DFT results

According to r²SCAN+rVV10, Ga2Si5O13 in C2/c, No. 15 has a cell volume per atom of 8.2 A^3/atom.
At the DFT-HSE06 level, BaBAsO5 in P3121, No. 152 shows a theoretical energy gap of 5.82 eV.
According to DFT-HSE06, Ca2Ge3O8 in C2/m, No. 12 has a theoretical min. direct gap of 5.41 eV, a theoretical Eg (with SOC) of 5.09 eV, a ρ_calc of 4.68 g cm⁻³ and an energy above the convex hull of competing phases of 16 meV per atom.
At the r²SCAN+rVV10, with faces that a learned potential relaxed and DFT didn't level, Mg2Zr3Sb3 in P63/mcm, No. 193 (face: (0 0 1)) shows a formation energy of a 5 nm nanoparticle from MLIP-relaxed slabs (no DFT relaxation) of -0.333 eV per atom.
According to HSE06 with spin-orbit coupling where it matters, averaged at 300 K, over all directions, CaHfN2 in P4/nmm, No. 129 has an average hole effective mass (HSE06) of 0.72 m_e.
At the DFT-r2SCAN level, Li2PbGeS4 in I-42m, No. 121 shows a cell volume per atom of 20.9 A^3/atom.
According to DFT-r2SCAN, Mn2As in P-43m, No. 215 has a net magnetization of 0.30 Bohr magnetons per atom.
At the DFT-r2SCAN level, YBiTe in P4/nmm, No. 129 shows a ρ_calc of 7.85 g cm⁻³, an energy above the convex hull of competing phases of 19 meV per atom, an E_coh per atom of 4.07 eV per atom and a DOS(EF) of 0.14 per eV per atom.
At the DFT-r2SCAN level, Ta4Co3Au2(001) surface in I4/mcm, No. 140 shows a vacuum work function of 4.19 eV.
According to RPBE, SrLaPt6P2(101) surface in P4/nmm, No. 129 has an Ead of O using RPBE of 0.22 eV, a CO adsorption energy (RPBE) of -1.03 eV and a RPBE ΔΔE_ads (O − CO) of 1.26 eV.
According to DFT-r2SCAN, TaCN3 in R-3c, No. 167 has a theoretical energy gap of 0.67 eV.
According to vdW-DF-cx, Pd3Bi2Te2 in P3m1, No. 156 has a cell volume per atom of 23.2 A^3/atom.
According to DFT-HSE06, Hg2PdAu2F18 in P-3, No. 147 has a theoretical energy gap of 3.70 eV.
According to r²SCAN+rVV10, cubic Cs2TlAgCl6 has a modulus of elasticity in shear of 14 GPa and a modulus of elasticity of 37 GPa.
At the DFT-r2SCAN level, LiW8Si16N32 in Cm, No. 8 shows a theoretical energy gap of 0.00 eV.
According to r²SCAN+rVV10, CsSnTe2 in P-1, No. 2 has a net magnetization of 0.00 Bohr magnetons per atom.
According to MS2, A15 Nb3Sb has a heat of formation of -0.39 eV per atom.
At the DFT-r2SCAN level, the (114) surface of MnCo4Ge6 in I-42m shows a specific surface energy of 1.45 J/m^2.
According to DFT-r2SCAN, rock-salt CeN (remark: the magnetic order is undecided) has a maximum local magnetic moment of 0.60 Bohr magnetons, a volume magnetization μ0M of 0.25 T, a Fermi-level spin polarization magnitude of 66 % and an energy by which FM order is favored over the best competing order of 3 meV per magnetic atom.
At the DFT-PBEsol level, Nb2VC3 in P4/nmm shows a cell volume per atom of 10.4 A^3/atom.
At the DFT-HSE06 level, Y4Ga2O9 in C2/m, No. 12 shows a cell volume per atom of 12.3 A^3/atom.
According to r²SCAN+rVV10, tetragonal YC2 in I4/mmm has a net magnetization of 0.00 Bohr magnetons per atom.
At the DFT-r2SCAN level, Hf4TaC5 in R-3m, No. 166 shows a heat of formation of -1.03 eV per atom.
According to DFT-r2SCAN, Ag7V8O24 in Pm, No. 6 has a theoretical energy gap of 0.00 eV.
According to HSE06+D3, SrCu2GeS4 in I-42m, No. 121 has a cell volume per atom of 19.4 A^3/atom. Measurements on SrCu2GeS4 (P32) find a volume of 20.81 Å³/atom (diffraction).
According to DFT-r2SCAN, TbAuZnAs2 in P3m1 has a ρ_calc of 9.04 g cm⁻³ and a DOS(EF) of 0.003 per eV per atom.
At the DFT-r2SCAN level, Ca8In2O11 in Cmcm, No. 63 shows a cell volume per atom of 13.4 A^3/atom.
At the DFT-r2SCAN level, SrPd5 in P6/mmm, No. 191 shows a ρ_calc of 9.24 g cm⁻³, an energy above the convex hull of competing phases of -12 meV per atom, an E_coh per atom of 4.10 eV per atom and a DOS(EF) of 0.87 per eV per atom. When it is measured, the density is 9.266 g/cm³ (Cu5Ca type).
At the r²SCAN+rVV10 level, ordered Ba6Ga1.5Al0.5TeO12 in Pm, No. 6 shows a ρ_calc of 6.47 g cm⁻³, an energy above the convex hull of competing phases of 28 meV per atom and an E_coh per atom of 5.36 eV per atom.
According to DFT-HSE06, GaO in Imm2, No. 44 has a theoretical energy gap of 2.82 eV.
According to DFT-HSE06, LiIn3Al2As4Te2 in P-4m2, No. 115 has a theoretical min. direct gap of 1.47 eV and a theoretical Eg (with SOC) of 1.32 eV.
At the DFT-HSE06 level, ordered Cd0.25Zn0.75S in R3m, No. 160 shows a theoretical energy gap of 2.71 eV. In the lab, Cd0.25Zn0.75S (alloy, P63mc) shows a band gap of 3.2 eV (film, optical absorption).